Calculated properties

At the r²SCAN+rVV10 level, MgAl₂Te₄ [Amm2, No. 38] shows a bulk modulus K of 33 GPa.
According to r²SCAN+rVV10, PrNdTe₂ [R3̄m, No. 166] has a calculated density of 6.99 g cm⁻³, an energy relative to competing phases of 0 meV/atom and a DOS at the Fermi level of 0.55 per eV per atom.
According to r2SCAN, ordered Cd₀.₅Zn₀.₅Sb [P2₁/c, No. 14] has a calculated density of 6.52 g cm⁻³, an energy relative to competing phases of 11 meV/atom and an E_coh per atom of 1.99 eV atom⁻¹.
At the r2SCAN level, NbVTe2Cl6O2F8 [Pm] shows a bulk modulus K of 18 GPa.
At the r2SCAN level, Hf₂ZrN₂ [R3m, No. 160] shows an E_f of -1.60 eV atom⁻¹.
At the r²SCAN+U, with HSE06's ε∞ level, FeAl₂O₄ [I4₁/amd, No. 141] shows a highest Γ-point phonon frequency including LO–TO splitting of 822 cm⁻¹.
According to r²SCAN+rVV10, ordered Sn₀.₂₅Ge₀.₇₅Te [R3m, No. 160] has a calculated density of 6.10 g cm⁻³, an energy relative to competing phases of 38 meV/atom and an E_coh per atom of 3.29 eV atom⁻¹.
At the HSE06 level, AgGa₂Si₂AsP₄ [C2, No. 5] shows a theoretical energy band gap of 1.25 eV.
According to HSE06, LiCa₂SbO [P4/mmm, No. 123] has a minimum vertical separation between the two lowest conduction bands near the CBM (HSE06, up to 5 eV) of 1.34 eV and a heavier-carrier mean m* from HSE06 of 0.20 m0.
At the r2SCAN level, the (0001) surface of BaPt2Cu [R-3m] shows a surface energy σ of 0.80 J m⁻².
At the HSE06 with independent particles level, Li₃LaI₆ [C2/m, No. 12] (wavelength: 193) shows an α_HSE06(193 nm) of 72.18 per μm, a HSE06 high-frequency dielectric constant in the independent-particle approximation of 4.07 and a V_d (HSE06 bands) of 19.2.
At the r2SCAN level, the (10-11) surface of Ti2InC [P63/mmc] shows a surface energy σ of 2.03 J m⁻².
At the Meep, on r²SCAN with the gap of HSE06 level, KNaGdScS₄ [P2₁/m, No. 11] shows a wire-grid PER at 193 nm of 53.3 dB and a transmission of the wire grid at 193 nm of 28 %.
At the HSE06 level, InGaTe₅ [I4̄, No. 82] shows a theoretical energy band gap of 1.54 eV.
At the Boltzmann equation in the hybrid HSE06 level, BeAl₂S₄ [Fd3̄m, No. 227] (temperature: 300) shows a κ_l,avg (HSE06, T = 300 K) of 15.3 W/(m K), a HSE06 Boltzmann-transport lattice thermal conductivity κ_l along the poorest-conducting direction at room temperature of 15.33 W/(m K), a κ_ph anisotropy ratio (max/min, 300 K, HSE06-BTE) of 1.00, a phonon ⟨Γ/ω⟩ at room temperature (HSE06, BTE) of 0.88 % and a κ_C/(κ_P + κ_C) at room temperature (phonon BTE, HSE06) of 3.24 %.
At the r2SCAN level, ScHf₂N₃ [P3̄m1, No. 164] shows an atomic volume of 11.5 Å^3/atom.
As measured, Sc3C4 (P4/mnc) has a bulk modulus of 144 GPa. According to r2SCAN, Sc₃C₄ [P4/mnc, No. 128] has a bulk modulus K of 143 GPa.
At the AMSET without the carriers' screening of phonons (r²SCAN's bands fitted to HSE06's, with spin-orbit coupling) level, K₃HTe [Pm3̄m, No. 221] (temperature: 900, bands: hse06, carriers: holes, doping: 19) shows a hole mobility at 900 K (AMSET) of 0.0 cm2/V·s, an AMSET hole mobility along the second-best axis at 900 K of 0.0 cm2/V·s, a fraction of hole scattering due to polar phonons in the pure crystal at 900 K of 95 %, an inverse hole lifetime due to polar phonons in the impurity-free crystal at 900 K of 1651.0 per ps, a hole mobility at p = 10¹⁹ cm⁻³ and 900 K (AMSET) of 0.0 cm2/V·s and an electrical conductivity σ computed with AMSET for 10¹⁹ cm⁻³ hole doping at 900 K of 1 S/cm.
According to r2SCAN, VMo₃N [P4/nmm, No. 129] has a net spin moment of 0.00 μ_B/atom.
At the HSE06 level, Si2C5 [Pna21] shows a theoretical smallest valence-to-conduction band separation at the same k-point of 2.13 eV.
At the r2SCAN level, CaV₄O₁₁ [C2/m, No. 12] shows a calculated density of 3.38 g cm⁻³, an energy relative to competing phases of 31 meV/atom and an E_coh per atom of 5.89 eV atom⁻¹.
According to r2SCAN, a Zn₂BeTe₃(310) slab [Cmc2₁, No. 36] has a surface energy σ of 0.31 J m⁻².
At the r2SCAN level, CsCd₂AlTe₄ [P3₁21, No. 152] shows a calculated density of 5.06 g cm⁻³ and an E_coh per atom of 2.67 eV atom⁻¹.
At the HSE06 level, Cs₂MgHg₂Te₄ [I222, No. 23] shows a theoretical energy band gap of 2.00 eV.
At the r²SCAN+U level, HgNpO₄ [Cmmm, No. 65] shows a rigidity modulus of 25 GPa and a modulus of elasticity of 68 GPa.
According to r2SCAN, FeCo₂ [P3̄m1, No. 164] has an E_f of 0.02 eV atom⁻¹.
At the r²SCAN+D4 level, Bi₄As₄O₁₁S [Pc, No. 7] shows a rigidity modulus of 26 GPa and a modulus of elasticity of 62 GPa.
According to r²SCAN+rVV10, ordered RbBaSb₀.₅P₀.₅ [Cmm2, No. 35] has a theoretical energy band gap of 0.97 eV.
At the r²SCAN+rVV10 level, PdS₂ [P2₁/c, No. 14] shows a rigidity modulus of 25 GPa and a modulus of elasticity of 63 GPa.
According to r2SCAN, ZnTiN2 [I-42d] has a net spin moment of 0.00 μ_B/atom.
At the r2SCAN level, PbTaS₃ [Pnma, No. 62] shows an atomic volume of 22.1 Å^3/atom.
According to strained cells' stresses (r²SCAN+rVV10), Au₂SbAsTe₂ [P2₁, No. 4] has a longitudinal elastic stiffness given to AMSET of 61 GPa.